Hg6S2Se3Te (P3m1, trigonal) (in the Cd6S2Se3Te lattice) was studied in DFT (LDA), where its C44 equals 10.95 GPa, its ν (Hill average) equals 0.406, its speed of sound (longitudinal, polycrystalline) equals 3.126 km/s, its S-wave velocity of the polycrystalline material equals 1.244 km/s and its ΘD (elastic) equals 140.1 K.

B2NP (R3m, rhombohedral) was studied in PET-MAD-S 1.6 (machine-learned potential), where its C44 equals 176.6 GPa, its ν (Hill average) equals 0.209, its empirically estimated Vickers hardness equals 24.46 GPa, its speed of sound (longitudinal, polycrystalline) equals 11.86 km/s, its S-wave velocity of the polycrystalline material equals 7.194 km/s and its ΘD (elastic) equals 1145 K.

In2GaAl3N6 (P3m1, trigonal) was studied in PET-OMAD-S+D3(BJ) (machine-learned potential), where its C44 equals 134.7 GPa, its ν (Hill average) equals 0.229, its speed of sound (longitudinal, polycrystalline) equals 8.095 km/s, its S-wave velocity of the polycrystalline material equals 4.801 km/s and its ΘD (elastic) equals 743.4 K.

NbP (I41md) was studied in DFT-PBEsol, where its C44 equals 105.2 GPa, its ν (Hill average) equals 0.268, its speed of sound (longitudinal, polycrystalline) equals 7.293 km/s, its S-wave velocity of the polycrystalline material equals 4.106 km/s and its ΘD (elastic) equals 545.1 K. In the lab, NbP (I41md) shows a C44 of 109 GPa (tetragonal non-centrosymmetric, single crystal, 77 K, ultrasound pulse-echo).

Within DFT-PBEsol, Bi2AlFeO6 (R3) (remark: not the ground state) is found to have a C44 of 49.25 GPa, a maximum local spin moment of 3.950 μB, a ν (Hill average) of 0.309, a speed of sound (longitudinal, polycrystalline) of 4.865 km/s, a S-wave velocity of the polycrystalline material of 2.559 km/s and a ΘD (elastic) of 375.0 K.

In3AlN4 (P3m1) was studied in MACE-MPA-0 (machine-learned potential), where its C44 equals 54.23 GPa, its ν (Hill average) equals 0.304, its empirically estimated Vickers hardness equals 8.875 GPa, its speed of sound (longitudinal, polycrystalline) equals 5.891 km/s, its S-wave velocity of the polycrystalline material equals 3.124 km/s and its ΘD (elastic) equals 424.0 K.

Within DFT-r2SCAN, PbRuO3 (Pm-3m, cubic) is found to have a C44 of 68.25 GPa, a maximum local spin moment of 1.172 μB, a ν (Hill average) of 0.304, a speed of sound (longitudinal, polycrystalline) of 5.612 km/s, a S-wave velocity of the polycrystalline material of 2.978 km/s and a ΘD (elastic) of 427.6 K.

GaBP2 (R3m) was studied in MACE-MPA-0 (machine-learned potential), where its C44 equals 44.41 GPa.

CsCl-type CaHg was studied in PBE+D3, where its C44 equals 28.24 GPa, its ν (Hill average) equals 0.256, its speed of sound (longitudinal, polycrystalline) equals 3.029 km/s, its S-wave velocity of the polycrystalline material equals 1.735 km/s and its ΘD (elastic) equals 192.8 K.

Within PET-OMAD-S (machine-learned potential), Mo3InTe3 (P6_3/m, hexagonal) is found to have a C44 of 24.78 GPa, a ν (Hill average) of 0.244, a speed of sound (longitudinal, polycrystalline) of 3.003 km/s, a S-wave velocity of the polycrystalline material of 1.747 km/s and a ΘD (elastic) of 198.2 K.

Within MACE-MPA-0 (machine-learned potential), RuCoPtSi6 (I4mm, tetragonal) is found to have a C44 of 47.24 GPa.

wurtzite InSb (P6_3mc, hexagonal) was studied in vdW-DF-C09 (remark: doubtful), where its C44 equals 14.86 GPa, its ν (Hill average) equals 0.323, its empirically estimated Vickers hardness equals 2.574 GPa, its speed of sound (longitudinal, polycrystalline) equals 3.427 km/s, its S-wave velocity of the polycrystalline material equals 1.751 km/s and its ΘD (elastic) equals 178.0 K. When InSb (F-43m) is measured, the Poisson's ratio is 0.298 (isotropic average of measured elastic constants), the longitudinal speed of sound is 3.59 km/s (293 K), the transverse speed of sound is 1.91 km/s (293 K) and the Debye temperature is 203 K (referred to 0 K). When InSb (zincblende, F-43m) is measured, the Knoop hardness is 223 kgf/mm² (300 K).